With PBEsol, we obtain for BaS6 in C2/c a density ρ of 3.060 g/cc, an avg. NN distance rNN of 2.198 Å, a unit-cell edge length a of 9.953 Å, a unit cell dimension b of 8.180 Å, a c lattice constant of 9.115 Å and an interaxial angle β in the conventional cell of 105.3 °.
Calculations on ZrCoGe in Pnma (-0.5% biaxial strain in the (001) plane) with MACE-MPA-0 (machine-learned potential) yield a strain-induced change in total energy of 0.590 meV/atom and a mean biaxial stress (tension positive) of -1.214 GPa.
With RPA@r²SCAN, we obtain for GaGeBi2 in Fm-3m a formation enthalpy of 0.3 eV atom⁻¹.
Calculations on ZrAgZn2 in Fm-3m with r2SCAN yield an atomic volume of 17 Å^3/atom.
Calculations on Cu6In2BiSb in P-6m2 with vdW-DF yield a computed energy band gap of 0.0 eV.
Calculations on IrPt4Al5 in P4/mmm with r2SCAN yield a density ρ of 12.93 g/cc, an avg. NN distance rNN of 2.644 Å, a unit-cell edge length a of 2.933 Å, a c lattice constant of 16.54 Å and an average distance from the Pt site to its 8 nearest neighbors of 2.665 Å.
Calculations on Pd2CuSn in Pmmn with r2SCAN yield a computed energy band gap of 0.0 eV.
With r2SCAN, we obtain for PuRu in Pm-3m (+1.6% uniaxial strain along [110]) (remark: doubtful) a frequency of the lowest Γ-point optical mode (negative values denote imaginary frequencies) of 126.0 cm^-1.
With HSE06, we obtain for Cu3TaS3Te in R3m (+2% [1-100] uniaxial strain, lateral dimensions fixed) a computed minimum direct band gap of 3.128 eV, a directional harmonic mean hole mass ⟨1/mh*⟩⁻¹ of 0.627 m_0, a strain-induced change in total energy of 1.208 meV/atom and a σ_uniaxial (tensile > 0) of 1.229 GPa.
Calculations on lanthanum yttrium oxide in Imma with DD-r²SCANH yield a computed minimum direct band gap of 6.080 eV.
With PBEsol, we obtain for ScPd6Bi in P4/mmm an average DOS within approximately ±0.2 eV of the Fermi level of 0.293 states/eV per atom.
With r2SCAN, we obtain for LiNiC2O6 in R-3 an average DOS within approximately ±0.2 eV of the Fermi level of 0.318 states/eV per atom and a spin polarization near the Fermi level of 100 %.
Calculations on Sc5RuPd4 in P4/mmm with HSE06 yield an average DOS within approximately ±0.2 eV of the Fermi level of 0.412 states/eV per atom.
With r2SCAN, we obtain for Ag4AlGa3Te8 in C2 a directional harmonic mean hole mass ⟨1/mh*⟩⁻¹ of 0.201 m_0.
With HSE06, we obtain for MnCdAl2 in I4/mmm (remark: not the ground state) an average DOS within approximately ±0.2 eV of the Fermi level of 0.410 states/eV per atom, a spin polarization near the Fermi level of -25.68 % and a maximum local spin moment of 4.322 Bohr magnetons.
In the lab, C10H8N2 (P21/c) shows a volume of 10.67 Å³/atom (100 K, diffraction). With rVV10, we obtain for C10H8N2 in P21/c an atomic volume of 10 Å^3/atom.
Calculations on BeCuGaSe3 in Cc ((001) in-plane biaxial strain of +0.5%) with GLLB-SC yield a directional harmonic mean hole mass ⟨1/mh*⟩⁻¹ of 0.409 m_0.
Calculations on W3ZrS7Te in P3m1 with rev-vdW-DF2 yield an atomic volume of 20 Å^3/atom.
Calculations on HP1-silicon disulfide (+3.6% shear deformation between [010] and [100]) with HSE06+D3 yield a conduction-band effective mass of 0.64 m_0.
Calculations on TiGeSi2O8 in P3 with PBEsol yield a conduction-band effective mass of 3.11 m_0.
Calculations on BiZnPTe in R-3m (+1% biaxial strain in the (0001) plane) with r²SCAN+D3(BJ) yield a computed energy band gap of 0.7 eV.
Calculations on La4Ir3Ge in Pmm2 with MACE-MPA-0 (machine-learned potential) yield an atomic volume of 25 Å^3/atom.
With PBEsol, we obtain for SrIrRu in Imma an atomic volume of 19 Å^3/atom.
With B1WC, we obtain for CsKZnPb in Ama2 a computed energy band gap of 1.0 eV.